Crystal, Space group, Case, Method, Remark, Calculated band gap by DD-RSH-CAM [eV], observed
Sn2GeF6, P-1, -, DD-RSH-CAM, -, 5.74, -
CsNaLu2Te4, P63/mmc, -, DD-RSH-CAM, -, 2.26, -
Cs6Mg5As4S2, Ibam, -, DD-RSH-CAM, -, 2.89, -
Ca3Cd7(OH)10Cl10, P2/m, -, DD-RSH-CAM, -, 4.40, -
Pb2Hf2Ge11O30, P-31m, against: GaN, DD-RSH-CAM, -, 3.78, -
Ba3V2O8, R-3m, -, DD-RSH-CAM, -, 7.22, "optical gap = 4.0 eV (rhombohedral, fundamental absorption boundary, optical absorption)"
tolovkite (IrSbS), -, against: water, DD-RSH-CAM, -, 2.01, -
wurtzite-derived Mg2PN3, -, atoms: as cut, DD-RSH-CAM, -, 6.06, "band gap = 5.0 eV (powder, diffuse reflectance)"
BiScO4, P2/c, -, DD-RSH-CAM, -, 3.84, -
Cs6Sb2Se7, P-1, -, DD-RSH-CAM, -, 3.02, -
SrCa3N2F2, R-3m, -, DD-RSH-CAM, -, 3.62, -
In4Ga3O9(AsO4), R-3, -, DD-RSH-CAM, -, 3.67, -
Ba(N3)2, Fddd, -, DD-RSH-CAM, -, 6.87, -
Mg4CdS5, I4/m, atoms: as cut, DD-RSH-CAM, -, 3.65, -
CuMgBeInTe4, I-4, -, DD-RSH-CAM, -, 2.31, -
SrPtO3, Pbca, -, DD-RSH-CAM, -, 5.07, -
Pb2Sb3O9Br, P-3, -, DD-RSH-CAM, -, 3.86, -
RbK2NaMg6Sn2O12, C2/m, -, DD-RSH-CAM, -, 6.86, -
KGaTi2O6, Cmcm, -, DD-RSH-CAM, -, 6.75, -
Pr4Th6H6Se15, P63/m, -, DD-RSH-CAM, 4f levels left out, 1.73, -
Ca2NF, I41/amd, atoms: as cut, DD-RSH-CAM, -, 3.59, -
Cs2Li2SeS, Pmma, -, DD-RSH-CAM, -, 4.40, -
NaLi2TlP2O7, C2221, -, DD-RSH-CAM, -, 7.66, -
HgZn11Ga4S16Cl4, P-4, -, DD-RSH-CAM, -, 3.45, -